| crystal | symmetry | method | result | measured |
|---|---|---|---|---|
| Zr3Co2In3 | P-62m | DFT-r2SCAN | K0 114 GPa | - |
| monoclinic RuPtO4 | No. 14 | DFT-r2SCAN | splitting between the top valence band and the next same-spin band 0.00 eV | - |
| cubic FeSr2H6 | No. 225 | DFT-HSE06 | calculated bandgap energy 3.73 eV | - |
| orthorhombic PtSb2 | No. 58 | DFT-r2SCAN | calculated electronic band gap Eg with SOC included 0.00 eV | PtSb2 (Pa-3): band gap = 0.11 eV (10 K) |